First-principles data

compound, symmetry, system, functional, remark, result, observed
CaSnSSe, Pmm2, -, r2SCAN, doubtful: the gap is so narrow that the bands may be inverted, electron effective mass 0.20 m0, -
Ga4SiGe3O14, R-3m, -, r2SCAN+D3(BJ), -, electron effective mass 0.26 m0, -
AlIn3Si2S2, C2, -, PBEsol, -, longitudinal wave speed cL in a polycrystal 4.693 km s⁻¹; isotropic aggregate VS 2.458 km s⁻¹; Debye temperature ΘD from the average sound velocity 278.7 K, -
SnPb2S2I2, C2/m, -, r2SCAN, -, D_calc 5.818 g/cc; ⟨dNN⟩ 2.896 Å; unit-cell edge length a 13.69 Å; b 4.252 Å; lattice parameter c 8.483 Å; angle β between the conventional lattice vectors a and c 100.3 °, -
D019 Fe3Ga, -, "(10-10) biaxial strain, ε = -1.6%", r2SCAN, -, volume 12 Å3/atom, unstrained Fe3Ga (Pm-3m): volume 12.67 Å³/atom (diffraction)
MgMn4Sn, F-43m, -, HSE06, -, N(E) within ~0.2 eV of EF 0.719 states/eV per atom, -
tetragonal PbTiO3, P4mm, -, PBEsol, doubtful: it relaxed to a cell whose proportions differ from the given one's by over 8%; without LO-TO splitting, top zone-centre optical mode 678 cm^-1, "highest zone-centre phonon 626.8 cm⁻¹ (tetragonal perovskite, ceramic, 300 K, unpolarised Raman)"
MgLaCo2P2, P-3m1, -, HSE06, -, N(E) within ~0.2 eV of EF 0.425 states/eV per atom; Voigt–Reuss–Hill shear modulus 72.66 GPa; Hill Young's modulus EH 183.2 GPa; elastic constant C11 225.1 GPa; elastic constant C12 85.88 GPa; elastic constant C13 74.00 GPa, -
Ag3AsS4, I-42m, -, SevenNet-0 (machine-learned potential), -, bulk modulus B 48 GPa, -
LiIBr2, P63/mmc, +2% uniaxial strain along [1-100], PBEsol, -, "E_strain 0.635 meV/atom; uniaxial stress (+ tensile, − compressive) 0.330 GPa", -
Nb3VAu4, I4/mmm, -, PBEsol+SOC, -, N(E) within ~0.4 eV of EF 0.941 states/eV per atom; highest spin magnetic moment among all atomic sites 1.089 μ_B; maximum absolute site-resolved orbital moment m_orb 0.010 μ_B, -
Pb5S4Se, R3m, -, PBEsol, -, electron effective mass 0.60 m0, -
B19 WIr, Pmma, "(100) biaxial strain, ε = +1.5%", optB88-vdW, -, volume 16 Å3/atom, unstrained WIr (Pmma): volume 14.78 Å³/atom (diffraction)
LiGaS2, P-4m2, -, MGGAC, -, theoretical energy band gap 3.4 eV, "LiGaS2 (orthorhombic Pna21): band gap 4.15 eV (single crystal, optical absorption)"
MnGa, Cmcm, +1.2% [100]/[010] shear strain, LDA, -, N(E) within ~0.2 eV of EF 0.678 states/eV per atom; Fermi velocity averaged over the Fermi surface 3.288 10⁵ m/s; spin polarisation in the vicinity of the Fermi level -18.14 %; highest spin magnetic moment among all atomic sites 2.652 μ_B, -
BaCaBiPO6, R3, -, SOGGA11, doubtful: it includes the strain energy of another functional's geometry, E_form -1.6 eV per atom, -